Computed values

Task: estimate the optB88-vdW result for Au3CuSn4 (C2/m) (+2% biaxial strain in the (001) plane).
Answer: volume 23 A^3/atom

Task: estimate the GGA-PBEsol result for La2PdSi6 (#38).
Answer: volume 20 A^3/atom

Q: What does vdW-DF-C09 give for ordered TlGaS0.25Se1.75 (#6) ((001)-plane biaxial strain: +3%)?
A: The volume is 28 A^3/atom.

Q: What does SevenNet-0 (machine-learned potential) give for Pd2GeSi (P21/m)?
A: The volume is 16 A^3/atom.

Task: estimate the SevenNet-0 (machine-learned potential) result for NaSbOSe (#160).
Answer: volume 20 A^3/atom

Task: estimate the GGA-PBEsol result for MnFePd6 (P4/mmm) (+1.5% biaxial strain in the (001) plane).
Answer: volume 14 A^3/atom

Q: What does SevenNet-l3i5 (machine-learned potential) give for InGa3Al2P6 (#6)?
A: The volume is 22 A^3/atom.

Task: estimate the DFT-LDA result for NaO4I (#88) (+1.2% [110] uniaxial strain).
Answer: volume 13 A^3/atom
Experimentally, unstrained NaO4I (I41/a) has a volume of 14.18 Å³/atom (diffraction).